DFT results

| Compound | Space group | Case | Theory | Result | experiment |
|---|---|---|---|---|---|
| Ti15OsS32 | Cm | - | r2SCAN | density 3.41 g/cm³; decomposition energy (negative if stable) 42 meV per atom; atomisation energy per atom 5.00 eV atom⁻¹ | - |
| Li2RuO3 | C2/m, #12 | (10-1) facet | r2SCAN | valence band maximum below the vacuum level 4.38 eV | - |
| MgZrN2 | R-3m, #166 | - | r2SCAN | shear modulus G 134 GPa; modulus of elasticity 325 GPa | - |
| Cu6Zn3Sn3Se4S8 | Cm, #8 | - | HSE06 | computed min. direct gap 0.93 eV; computed energy gap including spin-orbit interaction 0.92 eV | - |
| Bi2Sn3Te6 | R-3m, #166 | - | HSE06 | computed min. direct gap 0.64 eV; computed energy gap including spin-orbit interaction 0.07 eV | - |
| ScNi5 | P6/mmm | - | r2SCAN | highest magnetic moment on any atom 0.53 μB; magnetisation μ_0M 0.30 T; absolute DOS spin polarization at E_F 50 %; energy change from FM to the most stable non-FM ordering 24 meV per magnetic atom | - |
| Ba2SnS4 | P2_1/c, #14 | - | r²SCAN+rVV10 | density 4.31 g/cm³; decomposition energy (negative if stable) -4 meV per atom; atomisation energy per atom 4.60 eV atom⁻¹ | density = 4.09 g/cm³ (α, monoclinic, directly measured density) |
| NaCl-type DyBi | - | - | r²SCAN+rVV10 | atomic volume 30.7 Å3/atom | - |
| pyrite-type SnO2 | - | - | HSE06 | ΔH_f -1.57 eV atom⁻¹ | SnO2 (tetragonal, P42/mnm): formation enthalpy = -580.7 kJ/mol, or -2.006 eV/atom (298 K) |
| TeSO4 | Cc, #9 | - | r²SCAN+rVV10 | computed bandgap energy 3.35 eV | - |
| Tl3VSe2S2 | Fmm2, #42 | - | r²SCAN+rVV10 | ΔH_f -0.68 eV atom⁻¹ | - |
| NbWO5 | P-1, #2 | - | HSEsol | computed bandgap energy 1.21 eV | - |
| MnP-type RhGe | - | face: (0 1 1), rich: Ge | r2SCAN | E_surf of the energetically preferred (011) termination in the Ge-rich limit 0.92 J/m2; work function of the most stable (011) termination in the Ge-rich limit 4.51 eV | - |
| Sc4Se5S | C2/m | - | r2SCAN | bulk modulus B 51 GPa | - |
| RuNbO4 | I4_1md, #109 | (310) facet | r²SCAN+rVV10 | γ_surf 1.69 J/m2 | - |
| Sc2ZnAl3Ge4 | Pm | - | r2SCAN | bulk modulus B 84 GPa | - |
| CoB | Cmcm | no spin | r²SCAN+rVV10 | density 7.64 g/cm³; atomisation energy per atom 5.93 eV atom⁻¹; total density of states (TDOS) at E_F 0.311 per eV per atom | CoB (Pnma): density = 7.25 g/cm³ (291 K) |
| YAG (Y3Al5O12) | Ia-3d, #230 | - | HSE06 | ΔH_f -3.42 eV atom⁻¹ | formation enthalpy = -7177 kJ/mol, or -3.719 eV/atom (298 K, calorimetry) |
| SrCu2GeS4 | P3_221, #154 | - | HSE06 | computed bandgap energy 2.49 eV | SrCu2GeS4 (trigonal): band gap = 2.8 eV |
| Ta4GaC2 | Cmcm, #63 | - | r2SCAN | magnetic moment per atom 0.00 μB/atom | - |
| GdRh3 | Pm-3m, #221 | - | r2SCAN | bulk modulus B 172 GPa | - |
| AgAlGeSe4 | I-4, #82 | As dopant on a Se site (As(Se)) | r²SCAN+rVV10, against HSE06's band edges | depth of the defect's deepest level from the nearer band edge 1.18 eV; donor transition level below the conduction band minimum 2.00 eV; acceptor transition level of the dopant relative to the valence-band maximum 1.18 eV | - |
| NiPtSi2 | P2_1/m, #11 | - | r2SCAN | bulk modulus B 188 GPa | - |
| La24Al7MoO48 | Cm, #8 | - | HSE06 | ΔH_f -3.41 eV atom⁻¹ | - |